Formula & Symmetry & Case & Method & Calculated VBM–CBM gap [eV] & experimental value \\
\hline
Hf2Se3S & - & sheet & PBE & 0.67 & - \\
Hg$_{2}$Y$_{2}$Cs$_{2}$SeS$_{5}$ & Amm2 & - & vdW-DF-cx & 1.96 & - \\
ordered Sn$_{0.25}$Ge$_{0.75}$I$_{2}$ & R$\bar{3}$m & - & PBE0@PBE & 3.09 & - \\
VNbO$_{5}$ (010) surface & Cm & 7.4-Å-thick slab & PBE & 1.98 & - \\
PbSnO3 & Cmcm & (110) surface, 12.4 Å film & PBEsol & 1.68 & bulk PbSnO3 (Fd-3m): band gap 2.8 eV (powder, UV-vis diffuse reflectance) \\
alpha-ThSi2-type lanthanum disilicide (100) surface & I4$_{1}$/amd & 10.7-Å-thick slab & PBEsol & 0.00 & bulk LaSi2 (I41/amd): band gap 0 eV (a metal, no gap) \\
CdI2-type MgI2 & P-3m1 & - & HSE06 & 4.48 & - \\
W2S3Se & Cm & sheet, 2 layers & PBEsol & 1.25 & - \\
ordered Cd$_{0.5}$Zn$_{0.5}$S (10$\bar{1}$0) surface & P6$_{3}$mc & 6.9-Å-thick slab & PW91 & 1.48 & - \\
ordered Mg$_{0.5}$Zn$_{0.5}$Se (11$\bar{2}$0) surface & P3m1 & 8.2-Å-thick slab & PBE & 2.46 & - \\
HfNb2C3 & C2/m & (100) surface, 9.6 Å film & PBE & 0.00 & - \\
In2GaAlAs3P & Cm & - & PBEsol & 0.45 & - \\
SnHfSi$_{2}$O$_{8}$ & Cmm2 & - & HSEsol & 4.17 & - \\
Al$_{2}$In$_{3}$Y$_{3}$N$_{8}$ & Cm & - & HSE06@PBE & 2.65 & - \\
PdTe2 & P-3m1 & (11-20) surface, 10.1 Å film & r2SCAN & 0.00 & bulk PdTe2 (P-3m1): band gap 0 eV (a metal, no gap) \\
NaCl-type barium monotelluride & - & - & r2SCAN+D3(BJ) & 1.97 & - \\
In$_{2}$MgSb & Cm & - & LAK & 0.00 & - \\
Mg$_{2}$PCl (11$\bar{2}$0) surface & P3m1 & 11.9-Å-thick slab & TPSS & 1.77 & - \\
orthorhombic germanium(II) selenide & - & - & optB88-vdW & 0.98 & band gap 1.08 eV (indirect) \\
GaIn$_{2}$P$_{3}$ (11$\bar{2}$0) surface & P3m1 & 8.1-Å-thick slab & HSE06@PBE & 1.96 & - \\
ordered Ge$_{0.5}$Si$_{0.5}$O$_{2}$ (001) surface & P2$_{1}$ & 14.3-Å-thick slab & PBE0@PBE & 5.28 & - \\
palladium (Pd) & - & (001) thin film, ~10 Å thick, outermost Pd replaced by Cu & WC & 0.00 & - \\
diarsenic triselenide (As$_{2}$Se$_{3}$) & - & two-dimensional crystal & r2SCAN & 2.04 & - \\
PbSn$_{3}$Se$_{2}$S$_{2}$ & P4/mmm & - & PBEsol & 0.00 & - \\